DFT results

alpha-cristobalite GaPO$_4$ | DFT-PBEsol | volume per atom 14.3 Å^3/atom; vs measured: volume = 13.89 Å³/atom (diffraction)